Calculated properties

With DFT (LDA), we obtain for a substitutional antimony impurity at the germanium site (Sb_Ge) (site 2 of 7) in SiGe in Cm (1 in 21) a computed widest band gap in the vicinity of the Fermi level of 0.206 eV and a computed HOMO-LUMO energy gap ΔEHL of 0.000 eV. When Si0.5Ge0.5 (alloy, amorphous) is measured, the optical gap is 1.45 eV (film, hydrogenated a-Si,Ge:H, about 50 at.% Ge, glow discharge, Tauc plot). With rev-vdW-DF2, we obtain for a substitutional phosphorus impurity at the sulfur site (P_S) in 2H-MoSSe (under +1.5% of biaxial strain in the (0001) plane, 1 in 8) a computed widest band gap in the vicinity of the Fermi level of 0.416 eV and a computed HOMO-LUMO energy gap ΔEHL of 0.000 eV. When MoSSe (P3m1) is measured, the optical gap is 1.68 eV (film, 1 layer, photoluminescence). Calculations on S substituting for P (site 4 of 5) in Ga3Al2P5 in Cm (1 in 15) with PBE+D3(BJ) yield a computed widest band gap in the vicinity of the Fermi level of 1.574 eV and a computed HOMO-LUMO energy gap ΔEHL of 0.000 eV. Calculations on a substitutional lanthanum impurity at the strontium site (La_Sr) in SrCaTi2O6 in I-42m (1 in 4) with r2SCAN+D3(BJ) yield a computed widest band gap in the vicinity of the Fermi level of 2.745 eV and a computed HOMO-LUMO energy gap ΔEHL of 0.000 eV. With DFT-r2SCAN, we obtain for a neutral Sc vacancy in ScAlN2 in P4/mmm (32-atom cell) (remark: doubtful: the moment doesn't fit the electron count, so bands are partly filled on this k-mesh) a computed widest band gap in the vicinity of the Fermi level of 1.779 eV and a computed HOMO-LUMO energy gap ΔEHL of 0.000 eV. With DFT (LDA), we obtain for a substitutional sulfur impurity at the arsenic site (S_As) (site 3 of 3) in Ga3PAs2 in Pmm2 (1 in 8) a computed widest band gap in the vicinity of the Fermi level of 0.459 eV and a computed HOMO-LUMO energy gap ΔEHL of 0.000 eV. With B3LYP, we obtain for a substitutional germanium impurity at the aluminum site (Ge_Al) in Cs2AgAlCl6 in Fm-3m (1 in 4) a computed widest band gap in the vicinity of the Fermi level of 2.570 eV, a computed HOMO-LUMO energy gap ΔEHL of 0.800 eV and a largest atomic spin magnetic moment of 0.174 Bohr magnetons. Calculations on a substitutional tellurium impurity at the sulfur site (Te_S) in molybdenite (molybdenum(IV) sulfide) in P63/mmc (1 in 16) with GFN1-xTB (tight binding) (remark: doubtful: it relaxed to a cell whose proportions differ from the given one's by over 8%) yield a computed widest band gap in the vicinity of the Fermi level of 0.929 eV and a computed HOMO-LUMO energy gap ΔEHL of 0.929 eV.